DFT results

At the PET-OMat-S (machine-learned potential) level, K2Na4MnCl8 (space group I4/mmm) shows a formation energy of -1.84 eV/atom.

At the r2SCAN meta-GGA level, GaIn₂AlAs₃P (space group Cm, monoclinic) shows a formation energy of -0.45 eV/atom.

At the vdW-DF-cx level, GeBiSbTe₄ (space group R3m, rhombohedral) (remark: doubtful: it includes the strain energy of another functional's geometry) shows a formation energy of -0.16 eV/atom.

According to PET-MAD-S 1.6 (machine-learned potential), AgTi (space group C2/m, monoclinic) has a formation energy of 0.12 eV/atom. Measurements on AgTi (P4/nmm) find a formation enthalpy of -3.199 kJ/mol (powder, direct synthesis calorimetry).